{"formula": "gamma-Sr2GeSe4", "case": "Se antisite on the Ge site", "xc": "r2SCAN+rVV10 with HSE06 band edges", "emission FWHM at 300 K for electron capture in charge state +1 [eV]": 0.38}
{"formula": "L12 Cu3Al(100) surface", "case": "CuAl-terminated, with 2 Cu beneath", "xc": "r²SCAN", "electron work function [eV]": 4.50}
{"formula": "MnFe4SiB2(110) surface", "sg": "I4/mcm, tetragonal", "case": "terminated by 2 Fe, with Mn2Si2 beneath and, on the other side, B-terminated, with Fe4B2 beneath", "xc": "r²SCAN", "mean specific surface energy [J/m2]": 2.44, "average of the principal surface stresses (mean of both faces, tension positive) [N/m]": 3.3}
{"formula": "LaInTeO6", "sg": "P312", "case": "(10-10) surface, ending in La over 2 O, from the bulk band edges", "xc": "HSE", "electron affinity [eV]": 1.37}
{"formula": "Zr2Ge", "sg": "P-62m, hexagonal", "case": "neutral Ge vacancy, 1a position, fractional coordinates 0, 0, 0, germanium-rich environment", "xc": "r²SCAN", "defect formation enthalpy ΔHf [eV]": 3.66}
{"formula": "InGaZnO4", "sg": "P2/m", "case": "vacancy of Zn next to interstitial H, an ordered alloy", "xc": "HSE", "remark": "the host may rearrange around v_Zn–H_i(+2); a lower state of v_Zn–H_i(+2) may be missing; the host may rearrange around v_Zn–H_i(+1)", "(2+/1+) thermodynamic transition level above the valence band edge [eV]": 0.28, "(2+/1+) thermodynamic transition level below the conduction band edge [eV]": 2.70}
{"formula": "bismuth diselenide(20-3) surface", "sg": "C2/m, monoclinic", "case": "Se-terminated, with Se and Se beneath, from the bulk band edges", "xc": "HSE", "IP [eV]": 6.02}
{"formula": "Ca0.25Y0.75Mo6S8", "sg": "R-3, rhombohedral", "case": "random solid solution", "xc": "r²SCAN", "avg. NN spacing (Ca–S) [Å]": 2.98, "avg. NN spacing (Y–S) [Å]": 2.93}
{"formula": "Na3Ca3AlP4(10-10) surface", "sg": "P63mc, hexagonal", "case": "Ca-terminated, with 2 Na beneath", "xc": "r²SCAN", "calculated Eg,surf [eV]": 1.37}
{"formula": "monoclinic SiAs", "sg": "C2/m", "xc": "r2SCAN+rVV10", "calculated band-gap energy [eV]": 1.16, "observed": "band gap 1.45 eV (powder, diffuse reflectance)"}
{"formula": "ordered Ga1.5Al0.5O3(010) surface", "sg": "P-1, triclinic", "case": "terminated by 2 O, with GaAlO2 beneath, from the bulk band edges", "xc": "r²SCAN", "IP [eV]": 7.13}
{"formula": "beta-silicon nitride", "case": "Si-site Ti", "xc": "r2SCAN with HSE06 band edges", "number of unpaired electrons per defect of charge 0": 0.00, "number of unpaired electrons per defect of charge -1": 1, "number of unpaired electrons per defect of charge -2": 0.00}